Calculations on RhBF6 (P-1) with r2SCAN meta-GGA yield a net magnetization of 0.00 Bohr magnetons per atom. With r2SCAN meta-GGA, we obtain for Ni4Si3B (Pm) a mass per unit volume of 6.24 g/cm3, an E_hull (compound itself excluded from the hull) of 116 meV atom⁻¹, an atomisation energy per atom of 5.17 eV per atom and a N(EF) of 0.24 per eV per atom. With r²SCAN+U, we obtain for RuV2O6 (P21/c) a mass per unit volume of 5.55 g/cm3, an E_hull (compound itself excluded from the hull) of 42 meV atom⁻¹ and a N(EF) of 0.14 per eV per atom. Calculations on cubic boron monoarsenide with r²SCAN+rVV10 yield a V/N of 13.6 Å³/atom. Measurements on BAs (F-43m) find a volume of 13.63 Å³/atom (diffraction). With r2SCAN meta-GGA, we obtain for Ba2Ag4O3 (Cmcm) a mass per unit volume of 7.35 g/cm3, an E_hull (compound itself excluded from the hull) of 104 meV atom⁻¹, an atomisation energy per atom of 3.93 eV per atom and a N(EF) of 0.18 per eV per atom. With r2SCAN meta-GGA, we obtain for ScCoGe (P-62m) a V/N of 15.6 Å³/atom. Calculations on Tl2MgO4 (Fd-3m) with r2SCAN meta-GGA yield a formation energy of -1.32 eV per atom. With r²SCAN+rVV10, we obtain for ScTe2 (P-3m1) a V/N of 30.2 Å³/atom. With r²SCAN+rVV10, we obtain for Cu2HfRuS5 (C2) a theoretical energy gap of 0.00 eV. Calculations on Sc3Pt3SiP2 (P-62m) with r2SCAN meta-GGA yield a bulk modulus of 169 GPa. With r²SCAN+U, we obtain for Ni2CoMoO6 (P2/c) a largest atomic magnetic moment of 2.58 μB, a magnetization of 0.00 T and a magnetic energy difference ΔE = E_other − EFM (lowest-energy other order) of -33 meV per magnetic atom. With r2SCAN meta-GGA, we obtain for SrCrCoPdP3 (P4mm) a formation energy of -0.52 eV per atom. Calculations on CuSiO3 (copper(II) metasilicate) (Pmma) (u: 9.4, double counting: following, bands: r2scan, kelvin: 600) with r²SCAN+DMFT at 600 K with U = 9.4 eV, paramagnetic yield a largest long-time local moment (z component, paramagnetic DMFT) of 0.86 μB and a largest instantaneous local magnetic moment along one axis from DMFT of 0.94 μB. Calculations on CsKAg4Te2Se (C2/m) (start: r²SCAN) with GW (G0W0@r²SCAN) yield a theoretical energy gap of 0.69 eV. With r²SCAN linear response, Monte Carlo, we obtain for CuFeS2 (copper iron disulfide) (I-42d) (transition: Néel) a Néel temperature from linear-response theory of 718 K. In the lab, it shows a Néel temperature of 825 K (chalcopyrite). With r2SCAN meta-GGA, we obtain for the (310) G-phase MnAl12 surface a surface energy σ of 1.16 J m-2.